First-principles data

According to PBEsol, Zr5Ni3 (P4/mmm) (remark: without LO-TO splitting) has an ω_max(Γ) of 204 cm-1.
At the HSEsol level, BeGeN2 (I-42d) shows a calculated energy band gap of 4.36 eV. As measured, BeGeN2 (Pmc21) has a band gap of 4.9 eV (powder, diffuse reflectance).
According to rMS-RPBEl, B1 cadmium oxide has an atomic volume of 13.6 Å^3/atom. In the lab, it shows a volume of 12.94 Å³/atom (diffraction).
At the HSE06 level, Ni2LaMgP2 (P-3m1) shows an atomic volume of 15.8 Å^3/atom.